We ran RPBE+D4+SOC on Hg2Mg4Se3Te3 (P3m1, no. 156) and found that its V/N is 30.1 Å³ per atom.
When AuScI4 (C2/m) (at 3 GPa) is calculated with PBE+D3(BJ), the V/N is 30.7 Å³ per atom.
When GaAlP2 (R3m, no. 160) is calculated with PET-MAD-S 1.6 (machine-learned potential), the V/N is 20.4 Å³ per atom.
When AgCu2In (F-43m, no. 216) (at 6 GPa) is calculated with r2SCAN+SOC, the V/N is 14.7 Å³ per atom.
In experiments on Pd3Sn (Pm-3m), the volume is 15.61 Å³/atom (diffraction). We ran SevenNet-l3i5 (machine-learned potential) on L12 Pd3Sn (Pm-3m) and found that its V/N is 16.6 Å³ per atom.
We ran DFT (PBE) on SnSi3CGe3 (Cm, no. 8) (+1.2% uniaxial strain along [001]) and found that its V/N is 20.5 Å³ per atom.
When Ba2HfZrO6 (Fm-3m) is calculated with DFT-LDA, the V/N is 14.2 Å³ per atom.
We ran DFT (PBE) on Au4Al5Zn3 (P-42m, no. 111) and found that its V/N is 18.7 Å³ per atom.
In experiments on YRh (Pm-3m), the volume is 19.77 Å³/atom (diffraction). We ran DFT (PBEsol) on B2 YRh (Pm-3m) and found that its V/N is 19.3 Å³ per atom.
In the lab, CaS (Fm-3m) at ambient pressure shows a volume of 23.03 Å³/atom (diffraction). We ran PBE+D3 on rock-salt calcium monosulfide (at 1.5 GPa) and found that its V/N is 22.3 Å³ per atom.
In the lab, SiC (P63mc) shows a volume of 10.36 Å³/atom (6-layer polytype, diffraction). We ran PET-OMAD-S+D3(BJ) (machine-learned potential) on moissanite-6H (carborundum) (started as P63mc) and found that its V/N is 10.2 Å³ per atom.
Experimentally, NbTe4 (P4/mcc) has a volume of 27.67 Å³/atom (diffraction). We ran DFT (PBE) on NbTe4 (P4/mcc) and found that its V/N is 30.4 Å³ per atom.